Computed values

We ran r2SCAN on KTeO₃ [Fm3̄m] and found that its formation enthalpy is -1.34 eV atom⁻¹.
We ran r2SCAN on the vanadium tungsten oxide V₂W₂O₁₁ [P1̄] and found that its formation enthalpy is -2.37 eV atom⁻¹.
When the thallium rhodium sulfide TlRh₅S₈ [P1̄] is calculated with r2SCAN, the formation enthalpy is -0.58 eV atom⁻¹.
When La2Bi2Ti3O12 [Aea2] is calculated with r²SCANh, the formation enthalpy is -3.02 eV atom⁻¹.
We ran r2SCAN on LiTl₂ZnScTe₄ [R3m] and found that its formation enthalpy is -0.84 eV atom⁻¹.
We ran r2SCAN on lutetium pyrosilicate (Lu₂Si₂O₇) [P2₁/c] and found that its formation enthalpy is -3.48 eV atom⁻¹.
We ran HSE06 on Cs2Mg2(SO4)3 [P213] and found that its formation enthalpy is -2.01 eV atom⁻¹.
When ZrNbB₂S [P3m1] is calculated with r2SCAN, the formation enthalpy is -1.12 eV atom⁻¹.
When AgB₃O₅ [Pna2₁] is calculated with HSE06, the formation enthalpy is -2.11 eV atom⁻¹.
We ran r2SCAN on the barium palladium antimonide BaPd₅Sb₄ [C2/m] and found that its formation enthalpy is -0.54 eV atom⁻¹.
When Ta3Ru2 [P4/m] is calculated with PBEsol, the formation enthalpy is -0.29 eV atom⁻¹.
When the indium oxide In₁₄O₁₅ [Cm] is calculated with r²SCANh, the formation enthalpy is -1.55 eV atom⁻¹.
We ran r²SCAN+U on the lithium manganese fluoride LiMnF₃ [Cc] and found that its formation enthalpy is -3.02 eV atom⁻¹.
We ran r2SCAN on CrRu5B12 [P-62m] and found that its formation enthalpy is -0.33 eV atom⁻¹.
When ordered Sn₀.₅Ge₀.₅ [P6₃mc] is calculated with HSE06, the formation enthalpy is 0.05 eV atom⁻¹.
When AgCuSb₂Se₄ [P1̄] is calculated with r2SCAN, the formation enthalpy is -0.21 eV atom⁻¹.
When Ba₆SrYb₂Al₆O₁₈ [Pnnm] is calculated with r2SCAN, the formation enthalpy is -3.19 eV atom⁻¹.
When ordered Cd₀.₅Zn₀.₅S [Pna2₁] is calculated with HSE06+D3, the formation enthalpy is -0.85 eV atom⁻¹.
We ran r²SCAN+rVV10 on TlSiSe₃ [R3̄] and found that its formation enthalpy is -0.37 eV atom⁻¹.
We ran PBEsol on intermetallic Ni₂Al [Fm3̄m] and found that its formation enthalpy is -0.05 eV atom⁻¹.
When Mg2CdIn6Ge3P12 [I-42m] is calculated with r2SCAN, the formation enthalpy is -0.35 eV atom⁻¹.
When ordered LiTa₀.₅Nb₀.₅O₂ [P6̄m2] is calculated with r2SCAN, the formation enthalpy is -2.60 eV atom⁻¹.
When Cs6MgTl6Ge6 [R-3] is calculated with r2SCAN, the formation enthalpy is -0.19 eV atom⁻¹.
We ran r2SCAN on diplatinum silicide (Pt₂Si) [I4/mmm] and found that its formation enthalpy is -0.77 eV atom⁻¹. Measurements on it find a formation enthalpy of -190 kJ/mol (298.15 K, calorimetry).
We ran r2SCAN on NaNb3O6F3 [C2] and found that its formation enthalpy is -3.00 eV atom⁻¹.
We ran r2SCAN on InPF6 [R-3] and found that its formation enthalpy is -2.63 eV atom⁻¹.
We ran r2SCAN on Li5Pd4Pt [P-6m2] and found that its formation enthalpy is -0.46 eV atom⁻¹.
We ran optB86b-vdW on boron monosulfide (BS) [C2/m] and found that its formation enthalpy is -0.47 eV atom⁻¹.
We ran r²SCAN+U on the beryllium aluminum chromium oxide Be₁₈Al₃CrO₂₄ [P3̄1m] and found that its formation enthalpy is -3.04 eV atom⁻¹.
When Zn₄Al₁₃O₂₂(NO₂)₂F [P1̄] is calculated with r²SCAN+rVV10, the formation enthalpy is -2.72 eV atom⁻¹.
When intermetallic FeNi₂Cu [P4/mmm] is calculated with r2SCAN, the formation enthalpy is -0.02 eV atom⁻¹.
We ran r2SCAN on the lanthanum yttrium platinum antimonide LaY₂Pt₃Sb₃ [P3m1] and found that its formation enthalpy is -1.33 eV atom⁻¹.